Simulation summary

MgNi2SbO6 in No. 146 / r2SCAN+rVV10 / calculated least direct gap 0.54 eV
orthorhombic calcium hafnate in No. 62 / DFT-HSE06 / calculated least direct gap 6.15 eV / calculated band gap with spin-orbit coupling 6.09 eV
Ba3Ta2O8 in No. 166 / DFT-HSE06 / calculated least direct gap 6.11 eV
RaZnO2 in P3121 / DFT-r2SCAN / calculated least direct gap 2.41 eV
Cd2AsBr in No. 122 / DFT-HSE06 / calculated least direct gap 1.46 eV / calculated band gap with spin-orbit coupling 1.36 eV
Mg4TiN4 in No. 2 / DFT-r2SCAN / calculated least direct gap 2.38 eV
ordered CdTe0.75Se0.25 in No. 25 / DFT-HSE06 / calculated least direct gap 1.39 eV / calculated band gap with spin-orbit coupling 1.15 eV
Aurivillius-phase strontium bismuth niobate in No. 36 / DFT-HSE06 / calculated least direct gap 3.64 eV / calculated band gap with spin-orbit coupling 3.67 eV [experiment: band gap = 3.43 eV (powder, UV-visible absorption edge), band gap = 3.43 eV (orthorhombic)]
Sc2Se3 in Fddd / DFT-r2SCAN / calculated least direct gap 1.00 eV [experiment: band gap = 2.13 eV]
brannerite-type cadmium metavanadate in No. 12 / DFT-HSE06 / calculated least direct gap 3.75 eV / calculated band gap with spin-orbit coupling 3.68 eV
Zn2GaO2N in No. 36 / DFT-HSE06 / calculated least direct gap 2.67 eV / calculated band gap with spin-orbit coupling 2.67 eV
chalcopyrite cadmium silicon arsenide / DFT-HSE06 / calculated least direct gap 1.51 eV / calculated band gap with spin-orbit coupling 1.47 eV [experiment: band gap = 1.55 eV]
Ga2GeTe in No. 122 / DFT-HSE06 / calculated least direct gap 1.03 eV
GaNbF6 in No. 148 / DFT-r2SCAN / calculated least direct gap 3.49 eV
strontium orthotellurate in No. 14 / DFT-HSE06 / calculated least direct gap 5.33 eV / calculated band gap with spin-orbit coupling 5.15 eV
tetragonal double perovskite barium yttrium tantalate / DFT-HSE06 / calculated least direct gap 5.08 eV / calculated band gap with spin-orbit coupling 5.02 eV [experiment: Ba2YTaO6 (Fm-3m): band gap = 4.6 eV (powder, diffuse reflectance)]